With PBEsol, we obtain for double perovskite BYNO (under uniaxial strain of -3% in the [111] direction) a lattice constant a of 8.379 Å, a volumetric mass density of 6.245 g cm⁻³, a mean nearest-neighbor separation of 2.185 Å, a distance from oxygen to the closest atom in its first coordination shell of 1.982 Å, a maximum first-shell bond length around oxygen of 2.207 Å and an average strain perpendicular to the loading direction of 0.930 %. Experiment gives unstrained Ba2YNbO6 (Fm-3m) a = 8.436 Å and a density of 6.11 g/cm³.
Calculations on NbO2 (niobium dioxide) in I41/a with PBE (remark: doubtful: it includes the strain energy of another functional's geometry) yield an E_form of -2.51 eV atom⁻¹. In experiments on NbO2 (I), the formation enthalpy is -794.96 kJ/mol (single crystal, 298.15 K, oxygen bomb calorimetry).
With PBEsol, we obtain for Na2SrV4O12 (sodium strontium vanadium oxide) in P4/nbm (under uniaxial strain of -3% in the [110] direction) a lattice constant a of 10.44 Å, a unit-cell parameter c of 5.049 Å, a volumetric mass density of 3.196 g cm⁻³, a mean nearest-neighbor separation of 1.806 Å, a distance from vanadium to the closest atom in its first coordination shell of 1.651 Å and a maximum first-shell bond length around vanadium of 1.797 Å. In experiments on unstrained Na2SrV4O12 (P4/nbm), a = 10.634, c = 4.962 Å (diffraction).
Calculations on Ti3CoSi4 (titanium cobalt silicide) in Pm with PET-OMat-S (machine-learned potential) yield a Hill shear modulus of 70.88 GPa, a VRH-averaged elastic modulus E of 183.5 GPa, a Voigt-Reuss-Hill Poisson ratio ν_VRH of 0.295, a polycrystalline longitudinal sound velocity of 7.239 km/s, an isotropic aggregate VS of 3.906 km/s and a Debye temperature from elastic constants of 537.7 K.
Calculations on 2H-WSe2 in P63/mmc (-1.5% biaxial strain in the (0001) plane) with GFN1-xTB (tight binding) (remark: without LO-TO splitting) yield a highest-frequency Γ mode without LO–TO splitting of 316 cm-1. In experiments on unstrained WSe2 (P63/mmc), the highest zone-centre phonon is 310 cm⁻¹ (resonant Raman scattering).
With LDA, we obtain for the Ca-Pb compound CaPb in I4/mmm (with the lattice vectors of CaIn) a near-Fermi-level density of states (DOS, window half-width ≈ 0.4 eV) of 0.475 states/eV per atom.
Calculations on Zn4HfSiO8 in I-4 with r2SCAN yield an electron band mass of 0.36 m_e.
Calculations on MgHgS2 (magnesium mercury sulfide) in R3m (under uniaxial strain of -0.8% in the [11-20] direction) with PET-MAD-S 1.6 (machine-learned potential) yield a V/N of 24.3 A^3/atom.
With PBEsol, we obtain for BaSO3 (barium sulfite) in P21/m an average S-site bond length (3 nearest neighbors) of 1.542 Å.
With SevenNet-l3i5 (machine-learned potential), we obtain for In (indium) in R-3m (remark: doubtful: it relaxed to a cell whose proportions differ from the given one's by over 8%) a structural energy difference ΔE relative to the bcc phase of -8.27 meV atom⁻¹.
With PBE, we obtain for cadmium dolomite (MgCdC2O6) (+1.8% shear deformation between [1-100] and [0001]) (remark: without LO-TO splitting) a highest-frequency Γ mode without LO–TO splitting of 1393 cm-1.
With PET-MAD-S 1.6 (machine-learned potential), we obtain for Ti3Ta3Al2C4 (titanium tantalum aluminum carbide) in P-3m1 a second-order elastic constant C44 of 145.8 GPa, a Voigt-Reuss-Hill Poisson ratio ν_VRH of 0.192, a polycrystalline longitudinal sound velocity of 6.218 km/s, an isotropic aggregate VS of 3.838 km/s and a Debye temperature from elastic constants of 536.9 K.
With PBEsol, we obtain for LaGdB12 (lanthanum gadolinium boride) in Fm-3m (under uniaxial strain of +1% in the [110] direction) a near-Fermi-level density of states (DOS, window half-width ≈ 0.4 eV) of 0.367 states/eV per atom, a spin polarisation in the vicinity of the Fermi level of -68.77 %, a maximum local spin moment of 6.619 μB, an energy difference ΔE with respect to the unstrained lattice of 0.664 meV atom⁻¹ and a tension-positive uniaxial stress of 2.197 GPa.
With MACE-MPA-0+D3(BJ) (machine-learned potential), we obtain for In4Sb3P in P-43m a V/N of 32.3 A^3/atom.
With PBE, we obtain for ZrSi (zirconium monosilicide) in Cmmm (remark: without LO-TO splitting) a highest-frequency Γ mode without LO–TO splitting of 318 cm-1.
With LDA, we obtain for Ga2AsBr in R3m a V/N of 26.1 A^3/atom.
With PET-OMat-S (machine-learned potential), we obtain for NbCrMo4N6 (niobium chromium molybdenum nitride) in P3m1 a V/N of 10.0 A^3/atom.
With MACE-MPA-0 (machine-learned potential), we obtain for HfW2N3 in I4/mmm (remark: without LO-TO splitting) a highest-frequency Γ mode without LO–TO splitting of 543 cm-1.
With PBE+D3(BJ), we obtain for InGaS2 in P-6m2 a V/N of 23.7 A^3/atom.
Calculations on NaLaTa2O6 (sodium lanthanum tantalum oxide) in P4/mmm (under biaxial strain of +2% in the (110) plane, other dimensions fixed) with PBEsol yield a near-Fermi-level density of states (DOS, window half-width ≈ 0.2 eV) of 0.288 states/eV per atom, an energy difference ΔE with respect to the unstrained lattice of 13.66 meV atom⁻¹ and an average in-plane stress (σxx + σyy)/2 (tensile > 0) of 8.518 GPa.
Calculations on NbVO4 (niobium vanadium oxide) in I41md (under uniaxial strain of -1.5% in the [001] direction) with PBEsol yield an average strain perpendicular to the loading direction of 0.446 %.
With Tersoff (force field), we obtain for R8 Ge in R-3 (-2.25% biaxial strain in the (11-20) plane, other dimensions held) (remark: doubtful: the reference from which the result counts may be unsound) an energy difference ΔE with respect to the unstrained lattice of 63.30 meV atom⁻¹.
Calculations on face-centered cubic palladium with revPBE yield a near-Fermi-level density of states (DOS, window half-width ≈ 0.2 eV) of 2.277 states/eV per atom, an avg. Fermi velocity vF of 2.656 10⁵ m/s, a Hill shear modulus of 37.69 GPa, a VRH-averaged elastic modulus E of 104.5 GPa, a second-order elastic constant C11 of 177.2 GPa and a second-order elastic constant C12 of 141.3 GPa. In experiments on Pd (Fm-3m), the shear modulus is 43.44 GPa (fcc (A1)), the Young's modulus is 112 GPa (fcc, 298 K), the C11 is 227.1 GPa (single crystal, 300 K) and the C12 is 176 GPa (cubic, single crystal, 298 K, adiabatic).
With LDA, we obtain for Sn5GeSi4 in Imm2 (-3% biaxial strain parallel to (001)) a lattice constant a of 4.103 Å, a length of lattice vector b of 20.39 Å, a unit-cell parameter c of 6.128 Å, a volumetric mass density of 5.043 g cm⁻³, a mean nearest-neighbor separation of 2.496 Å and a distance from tin to the closest atom in its first coordination shell of 2.545 Å.
Calculations on an ultrathin sheet of GeSe (germanium selenide) with PW91 (remark: without LO-TO splitting) yield a highest-frequency Γ mode without LO–TO splitting of 229 cm-1.
Calculations on BAlPSb in Pmm2 with PET-OMat-S (machine-learned potential) yield a bulk modulus B of 79 GPa.
With MEAM (force field), we obtain for dhcp aluminum (+2% biaxial strain parallel to (0001)) a lowest zone-centre optic mode frequency (negative when imaginary) of 97.06 cm-1.
Calculations on TiSi2O6 in C2 (-3.6% strain along the [010] axis, no transverse cell relaxation) with PBEsol (remark: doubtful) yield an electron band mass of 7.04 m_e.
Calculations on MgZnO2 (magnesium zinc oxide) in P3m1 (under uniaxial strain of +0.8% in the [0001] direction) with PBE yield an energy difference ΔE with respect to the unstrained lattice of 0.262 meV atom⁻¹ and a tension-positive uniaxial stress of 0.969 GPa.
With CHGNet 0.3.0 (machine-learned potential), we obtain for AgInMo2O8 in I-4 a second-order elastic constant C11 of 112.0 GPa, a second-order elastic constant C12 of 75.96 GPa, a second-order elastic constant C13 of 53.93 GPa, a second-order elastic constant C33 of 65.85 GPa and a second-order elastic constant C44 of 3.69 GPa.
With PBE, we obtain for LaNiBN in P4/nmm (-1.5% biaxial strain parallel to (100)) a unit-cell parameter c of 7.384 Å, a volumetric mass density of 7.148 g cm⁻³, a mean nearest-neighbor separation of 1.880 Å, a distance from lanthanum to the closest atom in its first coordination shell of 2.510 Å, a maximum first-shell bond length around lanthanum of 3.054 Å and an out-of-plane strain ε⊥ for the (100) orientation of 1.549 %. Measurements on unstrained LaNiBN (tetragonal, P4/nmm) find c = 7.59 Å.
With rev-vdW-DF2, we obtain for FeVN2Br2 in P-6m2 a near-Fermi-level density of states (DOS, window half-width ≈ 0.2 eV) of 0.374 states/eV per atom, a spin polarisation in the vicinity of the Fermi level of 61.08 % and a maximum local spin moment of 3.304 μB.